WC run on Sc-Pt-Co compound ScPtCo2 (P4/mmm, No. 123), ↑↑↓↓ finished: DOS near E_F (about ±0.4 eV) = 1.280 states/eV per atom, maximum local spin moment = 1.175 Bohr magnetons, E − E(parallel-spin start) = 21.21 meV per Co atom
SevenNet-l3i5 (machine-learned potential) run on SrTaO3 (strontium tantalum oxide) (I4/mcm, No. 140) finished: min. optical phonon freq. at Γ (imag. as negative) = -38.44 cm⁻¹
r2SCAN run on Zr4Ir4Si3Ge (Pm), -4.5% uniaxial strain along [100], other dimensions held finished: DOS near E_F (about ±0.4 eV) = 0.507 states/eV per atom, energy difference ΔE with respect to the unstrained lattice = 37.63 meV/atom, stress along the uniaxial loading direction (positive for tension) = -17.21 GPa
GAM run on TaWSe5 (tantalum tungsten selenide) (C2/c, No. 15) finished: DOS near E_F (about ±0.4 eV) = 0.649 states/eV per atom
r2SCAN run on Ga2In2B2AsSb5 (Pmm2, No. 25), at p = 1.5 GPa finished: average volume per atom = 25.1 Å³/atom
PBEsol run on CaZrSeO6 (P312, No. 149) finished: min. optical phonon freq. at Γ (imag. as negative) = 52.18 cm⁻¹, one-third of the trace of the high-frequency dielectric tensor = 4.084, isotropically averaged refractive index n(λ → ∞) = 2.021, linear birefringence (e-ray index minus o-ray index) = -0.329
HSE06 run on Mo-Rh-Al compound MoRh3Al2 (P4/mmm, No. 123) finished: min. optical phonon freq. at Γ (imag. as negative) = 118.8 cm⁻¹
PBEsol run on La-Rh-Ag compound La2Rh3Ag (R-3m, No. 166) finished: min. optical phonon freq. at Γ (imag. as negative) = 30.90 cm⁻¹
PET-OMat-S (machine-learned potential) run on Hf2PtNiSi4 (hafnium platinum nickel silicide) (Pm, No. 6), biaxial ε_∥ = +1.5%, (001) plane finished: average volume per atom = 15.2 Å³/atom
HSE06+D3 run on carbon ditelluride (Pbcn, No. 60) finished: computed E_gap = 1.58 eV
LDA run on GeAsS3 (C2/m, No. 12) finished: average volume per atom = 21.5 Å³/atom
GW (G₀W₀@r2SCAN) run on La6SbPO6 (Cm, No. 8) finished: computed minimum vertical band gap = 1.930 eV
r2SCAN+D3(BJ) run on AgF2 (Cmce), +0.5% biaxial strain in the (010) plane finished: average volume per atom = 13.9 Å³/atom; vs expt.: unstrained AgF2 (Pbca): volume = 13.59 Å³/atom (diffraction)
LDA run on face-centered cubic lithium finished: DOS near E_F (about ±0.2 eV) = 0.488 states/eV per atom, mean carrier speed at the Fermi energy = 7.860 10⁵ m/s, VRH shear modulus G = 7.12 GPa, VRH Young's modulus = 18.61 GPa, energy relative to the body-centred cubic (bcc) structure = -4.76 meV/atom, Poisson's ratio ν_H in the Hill approximation = 0.308; vs expt.: Li (Im-3m): Poisson's ratio = 0.381 (acoustic pulse-echo); Li (bcc, Im-3m): Young's modulus = 11.7 GPa; Li (β (bcc, A2), Im-3m): shear modulus = 4.2 GPa
PET-MAD-S 1.6 (machine-learned potential) run on TlAsP2S6 (P21, No. 4) finished: E_f = -0.35 eV atom⁻¹
MACE-MPA-0+D3(BJ) (machine-learned potential) run on HfTi2S6 (hafnium titanium sulfide) (P-31m, No. 162) finished: bulk elastic modulus = 44 GPa
HSE06 run on Al4PBiSb2 (I-42m, No. 121) finished: computed minimum vertical band gap = 1.230 eV
TASK run on TiRu2MoN4 (titanium ruthenium molybdenum nitride) (P-3m1, No. 164) finished: DOS near E_F (about ±0.2 eV) = 0.778 states/eV per atom
BEEF-vdW run on Li2ZnGeS4 (Ama2, No. 40) finished: m_h* (harmonic average over directions) = 0.793 m_e
PET-OMat-S (machine-learned potential) run on Zr-Ir-In compound Zr5IrIn4 (P4/mmm, No. 123) finished: average volume per atom = 21.3 Å³/atom
AM05 run on Rb2PtC6N6 (P-31m), on the lattice of K2PtC6N6 finished: computed minimum vertical band gap = 5.901 eV
MN15 run on RbNbO3 (R3m) finished: computed minimum vertical band gap = 6.554 eV
rVV10 run on C5H5N3S (P-1, No. 2) finished: computed E_gap = 1.81 eV
PBEsol run on LiSr2AgO4 (lithium strontium silver oxide) (P4/mmm, No. 123) finished: a = 5.682 angstrom, c-axis lattice parameter = 3.370 angstrom, density ρ = 5.404 g/cm^3, mean nearest-neighbour distance = 2.159 angstrom
PBEsol run on In2HfBr2I4 (C2/m) finished: m_h* (harmonic average over directions) = 0.596 m_e
HSE06 run on Hf5CrN6 (C2/m) (remark: not the ground state) finished: computed E_gap = 0.00 eV
r2SCAN+SOC run on HfZn3AlGa2 (C2/m), C2/m order with 33% unlike pairs (remark: doubtful: it includes the strain energy of another functional's geometry) finished: relative energy vs. the C2/m ordering with 67% heteroatomic pairs = 3.333 meV/atom
HSE06 run on HfZr2Pt4Ge4 (hafnium zirconium platinum germanide) (Immm, No. 71) finished: DOS near E_F (about ±0.4 eV) = 0.222 states/eV per atom
r2SCAN run on sodium hexafluoroaluminate (I4/mmm, No. 139), at p = 20 GPa (remark: doubtful) finished: m_h* (harmonic average over directions) = 4.740 m_e
HISS run on tantalum phosphide (Fm-3m, No. 225) finished: DOS near E_F (about ±0.2 eV) = 0.573 states/eV per atom, mean carrier speed at the Fermi energy = 8.194 10⁵ m/s
PET-OMat-S (machine-learned potential) run on WV3C2N2 (P-6m2) finished: VRH shear modulus G = 180.8 GPa, VRH Young's modulus = 454.5 GPa, C11 = 520.4 GPa, C12 = 154.0 GPa, C13 = 208.1 GPa, C33 = 655.6 GPa
HSE06 run on barium dititanate (C2/m, No. 12), applied [100]–[010] shear of +3.38% (remark: doubtful: the cells may differ in a second way, such as a distortion that only some of them made, so their differences needn't come from the stated change) finished: computed E_gap = 3.53 eV; vs expt.: BaTi2O5 (C2): optical gap = 3.4 eV (roughly, at an unstated temperature, from the optical absorption edge, on a single crystal)